DFT results

HSE06 hybrid DFT run on SnHfO4 (Pmn21, orthorhombic) finished: calculated smallest valence-to-conduction band separation at the same k-point = 4.11 eV, calculated electronic band gap Eg with SOC included = 4.11 eV
HSE06 hybrid DFT run on RbKBaYSe3I (P21/m) finished: calculated smallest valence-to-conduction band separation at the same k-point = 2.87 eV
HSE06 hybrid DFT run on Al5La3O12 (Ia-3d, cubic) finished: calculated smallest valence-to-conduction band separation at the same k-point = 5.24 eV, mass density = 5.21 g/cm^3, energy above the lowest-energy combination of other phases = 55 meV/atom
HSE06 hybrid DFT run on PdKCsC2 (P41212, tetragonal) finished: calculated smallest valence-to-conduction band separation at the same k-point = 2.44 eV
HSE06 hybrid DFT run on AlMg2CuTe4 (I-4, tetragonal) finished: calculated smallest valence-to-conduction band separation at the same k-point = 2.57 eV
HSE06 hybrid DFT run on YGdRb2S4 (R-3m, rhombohedral) finished: calculated smallest valence-to-conduction band separation at the same k-point = 3.28 eV
HSE06 hybrid DFT run on FeAsP (Pmn21) finished: calculated smallest valence-to-conduction band separation at the same k-point = 1.89 eV
HSE06 hybrid DFT run on Y2Pt2O7 (Fd-3m) finished: calculated smallest valence-to-conduction band separation at the same k-point = 3.61 eV
r²SCANh run on T2-Al2MgC2 finished: calculated smallest valence-to-conduction band separation at the same k-point = 3.96 eV, mass density = 3.00 g/cm^3, energy above the lowest-energy combination of other phases = -36 meV/atom
HSE06 hybrid DFT run on PtPd2K3Cs3C6 (C2, monoclinic) finished: calculated smallest valence-to-conduction band separation at the same k-point = 2.08 eV, calculated electronic band gap Eg with SOC included = 1.93 eV
HSE06 hybrid DFT run on Pt3NiS4 (P42/m, tetragonal) finished: calculated smallest valence-to-conduction band separation at the same k-point = 1.49 eV
r²SCANh run on Sn3CdGeTe3Se2 (P3m1, trigonal) finished: calculated smallest valence-to-conduction band separation at the same k-point = 1.05 eV, calculated electronic band gap Eg with SOC included = 0.85 eV, mass density = 5.93 g/cm^3, energy above the lowest-energy combination of other phases = 48 meV/atom
HSE06 hybrid DFT run on Zr3Y2O9 (P-1, triclinic) finished: calculated smallest valence-to-conduction band separation at the same k-point = 5.44 eV, calculated electronic band gap Eg with SOC included = 5.44 eV
HSE06 hybrid DFT run on TiO2 (C2/m, monoclinic) finished: calculated smallest valence-to-conduction band separation at the same k-point = 4.56 eV; vs observed: TiO2 (anatase, I41/amd): smallest direct gap 3.98 eV (experiment quoted from earlier work)
HSE06 hybrid DFT run on InCo2Ta2Sb (P-4m2, tetragonal) finished: calculated smallest valence-to-conduction band separation at the same k-point = 0.86 eV
HSE06 hybrid DFT run on Cu2AgSnP7 (P-1) finished: calculated smallest valence-to-conduction band separation at the same k-point = 1.09 eV, mass density = 4.63 g/cm^3, energy above the lowest-energy combination of other phases = 17 meV/atom